{"compound": "Na2Cu2TeO6", "space_group": "C2/m", "method": "DFT-PBEsol", "theoretical bandgap [eV]": 0.75}
{"compound": "Ge2SiN4", "space_group": "Cc", "system": "-1.5% biaxial strain in the (010) plane", "method": "PBE0@PBE", "theoretical bandgap [eV]": 4.83}
{"compound": "Zn2SO4", "space_group": "#13", "system": "(001) in-plane biaxial strain of -1.5%", "method": "PBE+D3(BJ)", "theoretical bandgap [eV]": 2.49}
{"compound": "InGaSe2", "space_group": "P3m1", "method": "HSE06@PBE", "theoretical bandgap [eV]": 0.97}
{"compound": "Li6ZnO4", "space_group": "#137", "system": "(001) in-plane biaxial strain of +1%", "method": "DFT-PBEsol", "theoretical bandgap [eV]": 3.40}
{"compound": "KSbO3", "space_group": "#227", "method": "r2SCAN+D3(BJ)", "theoretical bandgap [eV]": 2.07}
{"compound": "SrIrCd4", "space_group": "#51", "method": "DFT-PBEsol", "theoretical bandgap [eV]": 0.00}
{"compound": "Pb2ZrGeO6", "space_group": "#38", "system": "(100) in-plane biaxial strain of -1.2%", "method": "DFT-PBEsol", "theoretical bandgap [eV]": 2.23}
{"compound": "Ta2O5", "space_group": "Cmmm", "system": "+2% uniaxial strain along [010]", "method": "HSE06@PBE", "theoretical bandgap [eV]": 4.01, "experiment": "unstrained Ta2O5 (phase not stated): band gap 4.2 eV (300 K)"}
{"compound": "2H-CuInO2", "space_group": "#194", "method": "HSEsol", "theoretical bandgap [eV]": 1.80}
{"compound": "ScSbSe2Te", "system": "two-dimensional (2D) nanosheet", "method": "DFT-PBEsol", "theoretical bandgap [eV]": 1.11}
{"compound": "ordered Cd0.5Zn0.5Se", "space_group": "#156", "method": "GW (G0W0@PBE)", "theoretical bandgap [eV]": 1.58, "experiment": "Cd0.5Zn0.5Se (alloy, F-43m): band gap 2.1 eV (experimental value quoted from Adachi's 2009 compilation)"}